First-principles data

DFT-PBEsol gives S2 Sn1 Zn1 (P4mm) (remark: doubtful: it includes the strain energy of another functional's geometry) a formation energy of -0.35 eV/atom.

PET-MAD-S 1.6 (machine-learned potential) predicts that As1 Ga4 P2 Sb1 (Cm) (remark: without LO-TO splitting) has a highest zone-center phonon of 346 cm-1.

DFT-PBE predicts that spinel MgGa2O4 (Fd-3m) ((001) plane strained biaxially by +1%) has a volume of 10.9 Å³/atom.

DFT-PBEsol gives K1 O6 Sc1 Ti2 (I-42m) a volume of 10.8 Å³/atom.

BLYP predicts that L12 SnPd3 (Pm-3m) has a shear modulus (Hill average) of 37.84 GPa, a Young's modulus (Hill average) of 101.9 GPa, an elastic constant C11 of 153.3 GPa, an elastic constant C12 of 89.29 GPa, an elastic constant C44 of 42.31 GPa and a Poisson's ratio (Hill average) of 0.346.

SCAN predicts that As2 Mg1 Sn1 (R3m) ([0001] axis strained uniaxially by +3%) (remark: doubtful) has a density of states within about 0.2 eV of the Fermi level of 0.054 states/eV per atom.

DFT-PBE gives ZrTi3O8 (Cm) (+2.4% biaxial strain in the (100) plane, other dimensions held) an energy relative to the unstrained cell of 15.76 meV/atom and a mean in-plane stress, positive in tension of 7.602 GPa.

LAK predicts that In3PAsSb (Cm) (+3% uniaxial strain along [100]) has a computed smallest direct gap of 0.276 eV.

DFT-PBEsol predicts that W (Im-3m) has a volume of 15.7 Å³/atom. When it is measured, the volume is 15.85 Å³/atom (298 K, diffraction).

SevenNet-0 (machine-learned potential) predicts that Mg3 P2 (P-3m1) has a shear modulus (Hill average) of 28.65 GPa, a Young's modulus (Hill average) of 75.29 GPa, an elastic constant C11 of 115.8 GPa, an elastic constant C12 of 56.22 GPa, an elastic constant C13 of 41.47 GPa and an elastic constant C33 of 101.2 GPa.

CHGNet 0.3.0 (machine-learned potential) predicts that beta-NaS (P63/mmc) (+1% uniaxial strain along [0001]) has a volume of 23.2 Å³/atom. Measurements on unstrained NaS (R-3m) find a volume of 26.23 Å³/atom (diffraction).

DFT-PBEsol gives Ag1 Li3 Nd2 (R-3m) ([0001] axis strained uniaxially by +1%) a volume of 22.2 Å³/atom.

PET-OMat-S (machine-learned potential) gives Co2 Ni1 Ru1 Si8 (Cm) (remark: without LO-TO splitting) a highest zone-center phonon of 359 cm-1.

r²SCAN+D3(BJ)-ATM predicts that CaTiO3 (P4mm) has a lowest optical phonon at the zone centre (negative if imaginary) of 135.2 cm⁻¹, a mean electronic relative permittivity of 5.037, a long-wavelength refractive index (mean over directions) of 2.244 and a birefringence (extraordinary less ordinary index) of -0.103. Measurements on CaTiO3 (Pnma) find an electronic permittivity of 6 (square of refractive index). Measurements on CaTiO3 (orthorhombic, Pnma) find a refractive index of 2.33 (at 589 nm). Measurements on CaTiO3 (perovskite, Pnma) find a size of the birefringence of 0.017 (at 589 nm).

DFT-PBE gives alpha-LiAlO2 ((0001) plane strained biaxially by -1.2%) a lowest optical phonon at the zone centre (negative if imaginary) of 242.9 cm⁻¹ and a mean electronic relative permittivity of 3.082.

DFT-PBEsol gives Al3 Ga2 N8 Sc3 (P3m1) an electron effective mass of 0.30 m_e.

MACE-MPA-0 (machine-learned potential) gives Al2 Ga1 La1 O6 (R3) (lattice fixed to that of InAl2GaO6) a lowest optical phonon at the zone centre (negative if imaginary) of 128.7 cm⁻¹.

PBE+D3(BJ) predicts that Mg3H4O5 (P-3m1) (+2.4% uniaxial strain along [1-100]) has a hole mass (harmonic mean over directions) of 1.242 m_e, an energy relative to the unstrained cell of 2.183 meV/atom and a uniaxial stress, positive in tension of 3.886 GPa.

DFT-PBEsol gives LiNbO3 (Pm-3m) a formation energy of -2.52 eV/atom. When LiNbO3 (hexagonal, R3c) is measured, the formation enthalpy is -1365.2 kJ/mol (298 K).

B3LYP gives Cu1 Ga1 S1 Se1 (Cc) ((100) plane strained biaxially by +1.2%) a computed band gap of 1.66 eV. In experiments on unstrained Cu1 Ga1 S1 Se1 (I-42d), the optical gap is 1.92 eV (absorption).

PW91 predicts that Fe1 Ni3 (Cmmm) has a density of states within about 0.2 eV of the Fermi level of 1.039 states/eV per atom, a spin polarisation near the Fermi level of -70.74 % and a largest spin moment on one atom of 2.772 μB. Experimentally, Fe1 Ni3 (phase not stated) has an ordered moment of 2.97 μB (for Fe, ordered alloy, order about 0.9 assumed, neutron diffraction).

DFT-PBEsol gives Co3 Cu4 Pt1 (P3m1) ((0001) plane strained biaxially by +2.4%) a volume of 12.0 Å³/atom.

EAM (force field) predicts that NiCu2Al3 (P4/mmm) (remark: doubtful: it relaxed to a cell whose proportions differ from the given one's by over 8%) has a lowest optical phonon at the zone centre (negative if imaginary) of 104.4 cm⁻¹.

DFT-PBEsol predicts that O8 Pb1 Si2 W1 (Imm2) (P = 5 GPa) has a volume of 10.1 Å³/atom.